Computed values

At the r2SCAN+rVV10 level, Ba3O9Y4 [#166] shows a calculated band gap of 3.28 eV. Experiment gives Ba3O9Y4 (R3) a band gap of 5.59 eV (powder, diffuse reflectance).
According to r2SCAN+rVV10, BaRh2Ge4S6 [Pbca] has a bulk modulus of 84 GPa.
According to DFT (PBEsol), NaCl-type PTh has a volume of 24.4 Å³ per atom. As measured, it has a volume of 24.69 Å³/atom (diffraction).
At the r2SCAN+rVV10 level, the (11-1) surface of SSeTl [#5] shows a surface energy of 0.29 J/m².
At the r2SCAN meta-GGA level, AlFe2Ni5 [#123] shows a magnetisation μ0M in r2SCAN of 1.08 T.
According to r2SCAN meta-GGA, Fe15GaGe4 [#123] has a shear modulus of 71 GPa and a Young's modulus of 188 GPa.
At the r2SCAN+rVV10 level, GaLaSe2 [#166] shows a volume of 29.1 Å³ per atom.
According to PBEsol+DMFT at 600 K, Ti4SiN3 [P63/mmc] has a magnetic ions' share of the states at the poorer edge of the gap by DMFT, taken as 0 if there is no gap or a wide band sets it of 0.00 %.
At the r2SCAN meta-GGA level, BaCa2O7Ti2 [#139] shows a shear modulus of 96 GPa and a Young's modulus of 239 GPa.
At the r2SCAN meta-GGA level, BH5Na2 [#8] shows a formation energy of -0.32 eV per atom.
At the G0W0@HSE06 with spin-orbit coupling level, In2P4SnZn [#121] shows an inversion energy by G0W0 (negative if inverted) of 1.67 eV and a margin of the class by G0W0 of 1.67 eV.
At the r2SCAN meta-GGA level, BaSi4O9 [P-6c2] shows a formation energy of -3.10 eV per atom.